Simulation summary

formula & space group & case & theory & remark & result & observed \\
\hline
IrRhAl2 & P3m1 & - & DFT (LDA) & - & electronic density of states near the Fermi level (within about 0.2 eV) 0.690 states/eV per atom; mean carrier speed at the Fermi energy 4.508 10⁵ m/s & - \\
Rb & Im-3m & at 6 GPa & DFT-PBEsol & - & electronic density of states near the Fermi level (within about 0.2 eV) 0.928 states/eV per atom; mean carrier speed at the Fermi energy 5.504 10⁵ m/s; C11 20.02 GPa; C12 18.43 GPa; C44 6.40 GPa & Rb (bcc, Im-3m) at ambient pressure: C12 2.5 GPa (298 K); Rb (cubic, Im-3m) at ambient pressure: C11 2.96 GPa (single crystal, 170 K), C44 1.71 GPa (single crystal, 170 K) \\
NbVC2 & P-6m2 & - & DFT-PBEsol & - & electronic density of states near the Fermi level (within about 0.2 eV) 0.583 states/eV per atom; mean carrier speed at the Fermi energy 4.405 10⁵ m/s; direction-averaged ω_p 5.421 eV; basal-plane Drude plasma energy ħω_p 4.673 eV; Drude plasma energy ħω_p along the c axis 6.669 eV; orientation-averaged ρλ product 8.211 10⁻¹⁶ Ω m² & - \\
AgCuAl & F-43m & - & DFT (r2SCAN) & - & electronic density of states near the Fermi level (within about 0.2 eV) 0.368 states/eV per atom; mean carrier speed at the Fermi energy 11.90 10⁵ m/s; Voigt–Reuss–Hill shear modulus 9.05 GPa; Young's modulus (Voigt–Reuss–Hill average) 26.32 GPa; C11 112.2 GPa; C12 88.44 GPa & - \\
KRh2P2 & I4/mmm & - & r2SCAN+rVV10 & - & electronic density of states near the Fermi level (within about 0.2 eV) 0.276 states/eV per atom & - \\
TaCoNiAl & P4mm & - & DFT (LDA) & - & electronic density of states near the Fermi level (within about 0.2 eV) 0.645 states/eV per atom; mean carrier speed at the Fermi energy 3.638 10⁵ m/s & - \\
hexagonal YSi2 & - & - & DFT (LDA) & - & electronic density of states near the Fermi level (within about 0.2 eV) 0.614 states/eV per atom; mean carrier speed at the Fermi energy 6.722 10⁵ m/s & - \\
α-Sc & - & - & DFT-PBE & - & electronic density of states near the Fermi level (within about 0.2 eV) 1.995 states/eV per atom; mean carrier speed at the Fermi energy 2.334 10⁵ m/s; Voigt–Reuss–Hill shear modulus 30.24 GPa; Young's modulus (Voigt–Reuss–Hill average) 76.77 GPa; C11 99.56 GPa; C12 39.66 GPa & shear modulus 29.1 GPa (CRC handbook value), Young's modulus 79 GPa, C11 99.3 GPa (hcp, single crystal, 298 K), C12 39.7 GPa (hexagonal, single crystal, 298 K) \\
CaF2-type CoSi2 & - & +1% uniaxial strain along [110] & DFT (LDA) & - & electronic density of states near the Fermi level (within about 0.2 eV) 0.336 states/eV per atom; mean carrier speed at the Fermi energy 7.537 10⁵ m/s; energy relative to the unstrained structure 0.888 meV per atom; uniaxial stress (tension positive) 2.348 GPa & - \\
fcc Cu & - & +3% uniaxial strain along [111], other dimensions held & PBE+D3 & - & electronic density of states near the Fermi level (within about 0.2 eV) 0.298 states/eV per atom; mean carrier speed at the Fermi energy 10.99 10⁵ m/s; direction-averaged ω_p 9.013 eV; basal-plane Drude plasma energy ħω_p 9.027 eV; Drude plasma energy ħω_p along the c axis 8.985 eV; orientation-averaged ρλ product 6.685 10⁻¹⁶ Ω m² & unstrained Cu (Fm-3m): plasma energy 9.3 eV (optical constants), plasma energy 8.8 eV (Drude fit to optical data), plasma energy 8.4 eV (300 K, infrared Drude fit) \\
LaGeSi & P63/mmc & - & DFT-PBEsol & - & electronic density of states near the Fermi level (within about 0.2 eV) 0.719 states/eV per atom; direction-averaged ω_p 5.980 eV; basal-plane Drude plasma energy ħω_p 6.487 eV; Drude plasma energy ħω_p along the c axis 4.807 eV; orientation-averaged ρλ product 8.870 10⁻¹⁶ Ω m²; product of resistivity and electron mean free path in the ab plane 7.761 10⁻¹⁶ Ω m² & - \\
Ta & Im-3m & at 8 GPa & DFT-PBE & - & electronic density of states near the Fermi level (within about 0.2 eV) 1.299 states/eV per atom; mean carrier speed at the Fermi energy 6.125 10⁵ m/s & - \\
WRe & Pm-3m & - & revPBE & - & electronic density of states near the Fermi level (within about 0.2 eV) 0.894 states/eV per atom & - \\
CsCl-type RhMg & Pm-3m & - & rev-vdW-DF2 & doubtful & electronic density of states near the Fermi level (within about 0.2 eV) 0.596 states/eV per atom; mean carrier speed at the Fermi energy 6.193 10⁵ m/s & - \\
φ-AgIn2 & I4/mcm & at 1 GPa & DFT-PBEsol & - & electronic density of states near the Fermi level (within about 0.2 eV) 0.385 states/eV per atom; direction-averaged ω_p 8.226 eV; basal-plane Drude plasma energy ħω_p 8.377 eV; Drude plasma energy ħω_p along the c axis 7.915 eV; orientation-averaged ρλ product 9.314 10⁻¹⁶ Ω m²; product of resistivity and electron mean free path in the ab plane 9.100 10⁻¹⁶ Ω m² & - \\
CaF2-type PtGa2 & - & - & DFT (r2SCAN) & - & electronic density of states near the Fermi level (within about 0.2 eV) 0.352 states/eV per atom; mean carrier speed at the Fermi energy 11.40 10⁵ m/s; direction-averaged ω_p 8.459 eV; orientation-averaged ρλ product 8.156 10⁻¹⁶ Ω m² & - \\
Cr3Si-type Mo3Si & - & on the lattice of Mo3Ge & DFT-PBEsol & - & electronic density of states near the Fermi level (within about 0.2 eV) 0.506 states/eV per atom & - \\
B2 ZnY & - & - & DFT (r2SCAN) & - & electronic density of states near the Fermi level (within about 0.2 eV) 0.917 states/eV per atom; mean carrier speed at the Fermi energy 3.790 10⁵ m/s; direction-averaged ω_p 4.519 eV; orientation-averaged ρλ product 11.19 10⁻¹⁶ Ω m² & - \\
rock-salt NbC & - & - & DFT (r2SCAN) & - & electronic density of states near the Fermi level (within about 0.2 eV) 0.352 states/eV per atom; mean carrier speed at the Fermi energy 8.495 10⁵ m/s; direction-averaged ω_p 7.657 eV; orientation-averaged ρλ product 7.162 10⁻¹⁶ Ω m² & - \\
TiWAlC & P63mc & - & PW91 & - & electronic density of states near the Fermi level (within about 0.2 eV) 0.439 states/eV per atom & - \\
ordered Hf0.5Ti0.5N & R-3m & - & SCAN & - & electronic density of states near the Fermi level (within about 0.2 eV) 0.389 states/eV per atom; mean carrier speed at the Fermi energy 6.553 10⁵ m/s & - \\
Li3Al2 & R-3m & - & DFT-PBE & - & electronic density of states near the Fermi level (within about 0.2 eV) 0.193 states/eV per atom & - \\
CoCuAl3 & P3m1 & - & DFT-PBEsol & - & electronic density of states near the Fermi level (within about 0.2 eV) 0.272 states/eV per atom; Voigt–Reuss–Hill shear modulus 87.67 GPa; Young's modulus (Voigt–Reuss–Hill average) 215.8 GPa; C11 244.9 GPa; C12 84.31 GPa; C13 63.35 GPa & - \\
NbB2 & P6/mmm & on the lattice of MoB2 & DFT-PBE & - & electronic density of states near the Fermi level (within about 0.2 eV) 0.334 states/eV per atom; mean carrier speed at the Fermi energy 8.533 10⁵ m/s & - \\